## orthoferrite SmFeO3 (space group Pnma)
B3LYP results
volume per atom: 12.0 Å^3/atom
experiment: volume 11.64 Å³/atom (296 K, diffraction)

## spinel-type K2Hg(CN)4
MS2 results
volume per atom: 24.2 Å^3/atom
experiment: volume 23.61 Å³/atom (diffraction)

## Cu2MnAl Heusler alloy (space group Fm-3m)
BEEF-vdW results
volume per atom: 13.4 Å^3/atom
experiment: volume 13.17 Å³/atom (diffraction)

## seligmannite PbCuAsS3
GGA-PBE results
volume per atom: 23.9 Å^3/atom
experiment: volume 22.49 Å³/atom (diffraction)

## CsCl-type LaAg (space group Pm-3m)
MACE-MPA-0 (a learned potential that was trained on PBE), at its own relaxed structure and not DFT's results
volume per atom: 28.1 Å^3/atom
experiment: volume 26.58 Å³/atom (diffraction)

## YCo3B2 (space group P6/mmm, no. 191)
r2SCANh results
volume per atom: 10.8 Å^3/atom
experiment: volume 11.18 Å³/atom (diffraction)

## PrH2 (space group Fm-3m, no. 225)
HSEsol results
volume per atom: 13.9 Å^3/atom
experiment: volume 13.80 Å³/atom (diffraction)

## CsNbB2O6 (space group Pmn2_1, no. 31)
rev-vdW-DF2 results
volume per atom: 14.7 Å^3/atom
experiment: volume 14.58 Å³/atom (diffraction)

## double perovskite Ba2MgWO6 (space group Fm-3m)
GGA-PBE results
volume per atom: 13.7 Å^3/atom
experiment: volume 13.32 Å³/atom (diffraction)

## chalcopyrite AgAlS2
r2SCAN-L results
volume per atom: 21.3 Å^3/atom
experiment: volume 20.80 Å³/atom (diffraction)

## Bi3O4Cl (space group C2/c, no. 15)
optB86b-vdW results
volume per atom: 18.6 Å^3/atom
experiment: volume 18.66 Å³/atom (293 K, diffraction)

## hemimorphite (Zn4Si2O7(OH)2·H2O)
RPBE results
volume per atom: 12.4 Å^3/atom
experiment: volume 11.48 Å³/atom (diffraction)

## η-TiNi3
rVV10 results
volume per atom: 11.9 Å^3/atom
experiment: volume 11.67 Å³/atom (diffraction)

## RbPSe6 (space group Pca21)
GGA-PBE results
volume per atom: 32.2 Å^3/atom
experiment: volume 28.92 Å³/atom (293 K, diffraction)

## MgBr2 (space group P-3m1)
r2SCAN+D4 results
volume per atom: 26.9 Å^3/atom

## orthorhombic LuFeO3 (space group Pnma, no. 62)
PBE+U results
volume per atom: 11.3 Å^3/atom
experiment: volume 10.94 Å³/atom (diffraction)